First-principles data

formula	space group	system	functional	remark	result	observed
As2Te3	C2/m	sheet, 2 layers	PBEsol+D3	-	electron affinity 4.20 eV	-
Pt2GeSi	P21/m	-	GGA-PBE	-	volume per atom 16.2 Å³ per atom	-
ordered Hf0.6Ti0.4N	#166	-	GGA-PBE	-	DOS near EF (about ±0.4 eV) 0.374 states/eV per atom	-
CsSrI2Cl	#6	-	HSE06@PBE	-	calculated band-gap energy 4.78 eV	-
platinum digermanide	#58	(010) slab, thickness t = 12.6 Å	PET-OMat-S (machine-learned potential)	-	γ_surf 0.91 J m⁻²	-
rock-salt tin(II) selenide	-	(001) slab, thickness t = 9.0 Å	RPBE	-	IP 4.18 eV	SnSe (orthorhombic (GeS-type, Pnma)): ionisation energy = 4.92 eV ((100) face, XPS secondary cut-off)
AlVC2	#156	titanium incorporated on the vanadium sublattice (Ti_V) (5-fold site), biaxially strained by +2% in the ordered crystal's own (0001) plane, 1 out of 8	GGA-PBE	-	DOS near EF (about ±0.4 eV) 0.308 states/eV per atom	-
Ni2InBi	Pmn21	-	SevenNet-l3i5 (machine-learned potential)	-	lowest zone-center optical phonon frequency (negative if imaginary) 67.25 cm-1	-
C40 tantalum disilicide	-	-	GGA-PBEsol	-	volume per atom 14.3 Å³ per atom	volume = 14.47 Å³/atom (diffraction)
In2ScAlN4	#8	(010) slab, thickness t = 8.6 Å	r²SCAN	-	IP 5.00 eV	-
Ta2NbSi6	#21	(001) slab, thickness t = 6.6 Å	GGA-PBEsol	-	electron work function 4.27 eV	-
Ba2P	#166	(10-11) slab, thickness t = 11.7 Å	MS2	doubtful: it includes the strain energy of another functional's geometry	γ_surf 0.39 J m⁻²	-
TiCuAl3	#156	(11-20) slab, thickness t = 4.2 Å	GGA-PBE	-	DOS near EF (about ±0.2 eV) 0.758 states/eV per atom	-
infinite-layer SrFeO2	#123	phosphorus incorporated on the oxygen sublattice (P_O), 25% P substitution	GGA-PBE	-	DOS near EF (about ±0.4 eV) 0.531 states/eV per atom; spin polarization ratio near the Fermi energy -35.32 %; total spin moment per cell 5.656 μB; maximum site-projected spin moment 2.547 μB	-
W5Mo2	#69	(100) slab, thickness t = 7.9 Å	r²SCAN	-	DOS near EF (about ±0.2 eV) 0.801 states/eV per atom	-
beta-MgCl2	P-3m1	sheet, 2 layers	rev-vdW-DF2	-	electron affinity 2.54 eV	-
Hf4CN3	#12	-	PET-OMat-S (machine-learned potential)	-	volume per atom 11.9 Å³ per atom	-
FeNi2	#139	-	EAM (force field)	-	polycrystalline shear modulus in the Voigt-Reuss-Hill approximation 140.1 GPa; Hill-averaged Young's modulus 359.7 GPa; C11 447.4 GPa; C12 106.0 GPa; C13 257.3 GPa; C33 393.6 GPa	-
HfSSe	-	neutral Se-on-S antisite in a sheet, 36-atom cell	SCAN	-	electron affinity 5.15 eV	-
cubic palladium diselenide	-	bromine incorporated on the selenium sublattice (Br_Se), 1 out of 16	r²SCAN	-	cell parameter a 6.247 angstrom; mean dopant–neighbour distance over the 4 closest atoms 2.776 angstrom; relative change in volume per atom 0.428 %	-
ordered W0.5Mo0.5Se2	#187	neutral selenium vacancy defect (Vac_Se) (next to 3 Mo), biaxially strained by -1.2% in the (0001) plane, supercell of 24 atoms, pure-element chemical potentials	optB86b-vdW	doubtful: it includes the strain energy of another functional's geometry	energy of formation 2.76 eV	-
scheelite-type zirconium orthosilicate	-	-	GGA-PBEsol	-	volume per atom 9.8 Å³ per atom	volume = 9.81 Å³/atom (diffraction)
ordered Hf0.5Zr0.5Cl4	#3	-	LDA	doubtful: it includes the strain energy of another functional's geometry	formation energy from the elements -2.03 eV atom⁻¹	-
TiGeSi	#22	(110) slab, thickness t = 4.3 Å	GGA-PBE	-	mean distance to the closest neighbouring atom 2.517 angstrom; geometric slab thickness excluding atomic radii 3.291 angstrom; shortest nearest-neighbor distance 2.503 angstrom	-
Mo2WVS8	Pmm2	-	GFN1-xTB (tight binding)	doubtful: it relaxed to a cell whose proportions differ from the given one's by over 8%	volume per atom 16.8 Å³ per atom	-
Al3Ga3As4Sb2	#8	(010) slab, thickness t = 18.8 Å	r²SCAN	-	electron affinity 4.05 eV	-
HfAl	-	(11-20) film, about 8 Å thick, with Mg for the outermost Al	r²SCAN	doubtful	DOS near EF (about ±0.2 eV) 0.872 states/eV per atom	-
Si4H	-	sheet	GGA-PBEsol	-	electron affinity 3.89 eV	-
InGaAl2N4	#111	neutral antisite indium on the aluminum sublattice (In_Al), periodic cell with 32 atoms	HSE	doubtful	calculated HOMO-LUMO gap 2.896 eV	-
HgAs2O6	P-31m	-	r²SCAN	-	volume per atom 11.6 Å³ per atom	volume = 11.28 Å³/atom (293 K, diffraction)
Cs2HF	#166	(11-20) slab, thickness t = 8.6 Å	GGA-PBE	-	IP 3.06 eV	-
GaBAs2	#160	(11-20) slab, thickness t = 7.4 Å	SCAN	-	electron affinity 4.39 eV	-